DFT results

HSEsol run on Ga5AlSb6 (Pm, No. 6) finished: computed widest band gap in the vicinity of the Fermi level = 0.808 eV, computed gap between the highest occupied and lowest unoccupied levels = 0.808 eV
LDA run on Ga3Al4P4As3 (R3m, No. 160), sulfur-on-phosphorus substitution (site 2 of 4), 1 of 12 replaced finished: computed widest band gap in the vicinity of the Fermi level = 0.562 eV, computed gap between the highest occupied and lowest unoccupied levels = 0.000 eV
HSE06 run on LiGeSe2 (P-1) finished: computed widest band gap in the vicinity of the Fermi level = 2.034 eV, computed gap between the highest occupied and lowest unoccupied levels = 2.034 eV [measured: band gap 2.08 eV (UV-visible-NIR diffuse reflectance)]
GAM run on CsCuBi2S4 (Cmcm, No. 63), chlorine-on-sulfur substitution (next to 2 Cu), 12.5% Cl doping finished: computed widest band gap in the vicinity of the Fermi level = 0.977 eV, computed gap between the highest occupied and lowest unoccupied levels = 0.000 eV
HSE06 run on Na2PbI4 (Cmmm), Ag substituting for Pb, 1 in 4 finished: computed widest band gap in the vicinity of the Fermi level = 2.939 eV, computed gap between the highest occupied and lowest unoccupied levels = 0.341 eV, net spin magnetisation per cell = 1 Bohr magnetons, maximum spin magnetic moment on a single atom = 0.201 Bohr magnetons
r2SCAN run on B6As5Sb (Pm) finished: computed widest band gap in the vicinity of the Fermi level = 1.069 eV, computed gap between the highest occupied and lowest unoccupied levels = 1.069 eV
PBEsol run on ZnTe2V2O10 (P-1, No. 2), neutral tellurium vacancy, 30-atom supercell finished: computed widest band gap in the vicinity of the Fermi level = 1.389 eV, computed gap between the highest occupied and lowest unoccupied levels = 1.389 eV
HSE06 run on In3AlPAs3 (Pm) finished: computed widest band gap in the vicinity of the Fermi level = 1.068 eV, computed gap between the highest occupied and lowest unoccupied levels = 1.068 eV
HSE06 run on Cs2PtH4 (P42/mnm, No. 136) finished: computed widest band gap in the vicinity of the Fermi level = 4.387 eV, computed gap between the highest occupied and lowest unoccupied levels = 4.387 eV
r2SCAN+D3(BJ)-ATM run on CsLa2CuSe4 (Cmcm, No. 63), phosphorus-on-selenium substitution (next to 1 Cu), 1 of 16 replaced finished: computed widest band gap in the vicinity of the Fermi level = 1.185 eV, computed gap between the highest occupied and lowest unoccupied levels = 0.000 eV
r2SCAN run on Ba2Ag5BiS6 (C2/m, No. 12), phosphorus-on-sulfur substitution (next to 1 Ag, 3 Ba and 2 Bi), 1 of 18 replaced finished: computed widest band gap in the vicinity of the Fermi level = 1.770 eV, computed gap between the highest occupied and lowest unoccupied levels = 0.000 eV
BEEF-vdW run on chalcopyrite zinc silicon phosphide, nickel-on-zinc substitution, 1 of 8 replaced (remark: doubtful: the moment doesn't fit the electron count, so bands are partly filled on this k-mesh) finished: computed widest band gap in the vicinity of the Fermi level = 0.985 eV, computed gap between the highest occupied and lowest unoccupied levels = 0.000 eV [measured: undoped ZnSiP2 (I-42d): band gap 2.07 eV (experimental pseudodirect gap quoted from Landolt-Börnstein)]
HSE06 run on InGa4AlP6 (Pmm2, No. 25), neutral phosphorus vacancy (site 1 of 6), 24-atom supercell finished: computed widest band gap in the vicinity of the Fermi level = 0.792 eV, computed gap between the highest occupied and lowest unoccupied levels = 0.000 eV
DD-PBE0 run on Gd3InO6 (Cmc21), neutral Gd interstitial, 40-atom cell finished: computed widest band gap in the vicinity of the Fermi level = 1.657 eV, computed gap between the highest occupied and lowest unoccupied levels = 0.758 eV, net spin magnetisation per cell = 90 Bohr magnetons, maximum spin magnetic moment on a single atom = 6.915 Bohr magnetons
r2SCAN run on Ca3C3Cl2 (Cmcm, No. 63), lanthanum-on-calcium substitution (8-fold site), 1 of 12 replaced finished: computed widest band gap in the vicinity of the Fermi level = 1.287 eV, computed gap between the highest occupied and lowest unoccupied levels = 0.000 eV
HSE06 run on double perovskite barium holmium tantalate, vanadium-on-tantalum substitution, 1 of 4 replaced (remark: doubtful) finished: computed widest band gap in the vicinity of the Fermi level = 3.192 eV, computed gap between the highest occupied and lowest unoccupied levels = 3.192 eV
rVV10 run on Hf2ZrS4Se2 (P3m1), neutral S interstitial, 36-atom cell finished: computed widest band gap in the vicinity of the Fermi level = 0.579 eV, computed gap between the highest occupied and lowest unoccupied levels = 0.579 eV
HSE06 run on Ba2MnO3 (C2/c), La substituting for Ba (site 2 of 2), 1 in 8 (remark: not the ground state; doubtful) finished: computed widest band gap in the vicinity of the Fermi level = 1.429 eV
PBEsol run on spinel zinc gallate, titanium-on-zinc substitution, 12.5% Ti doping (remark: doubtful: the moment doesn't fit the electron count, so bands are partly filled on this k-mesh) finished: computed widest band gap in the vicinity of the Fermi level = 2.459 eV, computed gap between the highest occupied and lowest unoccupied levels = 0.000 eV
PBEsol run on CaBi2O6 (P-31m, No. 162), neutral oxygen vacancy, 27-atom supercell finished: computed widest band gap in the vicinity of the Fermi level = 0.924 eV, computed gap between the highest occupied and lowest unoccupied levels = 0.924 eV
r2SCAN+rVV10 run on Cu2CdSiS4 (Pmn21, No. 31), zirconium-on-cadmium substitution, 1 of 4 replaced finished: computed widest band gap in the vicinity of the Fermi level = 1.524 eV, computed gap between the highest occupied and lowest unoccupied levels = 0.085 eV [measured: undoped Cu2CdSiS4 (orthorhombic, Pmn21): band gap 2.45 eV]
HSE06 run on SrIn2SnO6 (R3, No. 146) finished: computed widest band gap in the vicinity of the Fermi level = 3.013 eV, computed gap between the highest occupied and lowest unoccupied levels = 3.013 eV
HISS run on Sc2S2BrI, neutral scandium vacancy (next to 2 I and 4 S) in a sheet, 36-atom supercell finished: computed widest band gap in the vicinity of the Fermi level = 2.000 eV, net spin magnetisation per cell = 1 Bohr magnetons, maximum spin magnetic moment on a single atom = 0.481 Bohr magnetons
HSE06 run on Y3O4Br (Cmcm), I substituting for Br, 1 in 4 finished: computed widest band gap in the vicinity of the Fermi level = 5.690 eV, computed gap between the highest occupied and lowest unoccupied levels = 5.690 eV
HSE06 run on Cd7ZnSeTe7 (R3m, No. 160), neutral tellurium vacancy (site 6 of 7), 48-atom supercell finished: computed widest band gap in the vicinity of the Fermi level = 1.530 eV, computed gap between the highest occupied and lowest unoccupied levels = 1.530 eV
WC run on RbNaTeBr6 (P312, No. 149), neutral rubidium self-interstitial, 27-atom supercell finished: computed widest band gap in the vicinity of the Fermi level = 2.174 eV, computed gap between the highest occupied and lowest unoccupied levels = 0.000 eV
PBEsol0 run on In2Ga4PSb5 (P3m1, No. 156) (remark: doubtful) finished: computed widest band gap in the vicinity of the Fermi level = 0.464 eV, computed gap between the highest occupied and lowest unoccupied levels = 0.464 eV
MS1 run on lithium triniobate (LiNb3O8) (Cm, No. 8) finished: computed widest band gap in the vicinity of the Fermi level = 2.692 eV, computed gap between the highest occupied and lowest unoccupied levels = 2.692 eV [measured: LiNb3O8 (P21/c): band gap 3.76 eV (powder, diffuse reflectance)]
revM06 run on WMo3S6Te2 (Pm, No. 6), neutral tellurium self-interstitial, 24-atom supercell (remark: doubtful: the cells may differ in a second way, such as a distortion that only some of them made, so their differences needn't come from the stated change) finished: computed widest band gap in the vicinity of the Fermi level = 2.269 eV, computed gap between the highest occupied and lowest unoccupied levels = 2.269 eV
PBEsol run on rutile tin dioxide (P42/mnm, No. 136), cadmium-on-tin substitution, 1 of 8 replaced (remark: doubtful: the moment doesn't fit the electron count, so bands are partly filled on this k-mesh) finished: computed widest band gap in the vicinity of the Fermi level = 0.821 eV, computed gap between the highest occupied and lowest unoccupied levels = 0.000 eV [measured: SnO2 (P42/mnm): band gap 3.5 eV (n-type electrode)]
RS-DDH run on Ag2In2SSe3 (C2), O substituting for S, 1 in 4 finished: computed widest band gap in the vicinity of the Fermi level = 0.921 eV, computed gap between the highest occupied and lowest unoccupied levels = 0.921 eV
PBEsol run on Tl3Cu3Ta2S8 (P1), Cd substituting for Cu (site 2 of 2), 1 in 6 finished: computed widest band gap in the vicinity of the Fermi level = 1.133 eV, computed gap between the highest occupied and lowest unoccupied levels = 0.026 eV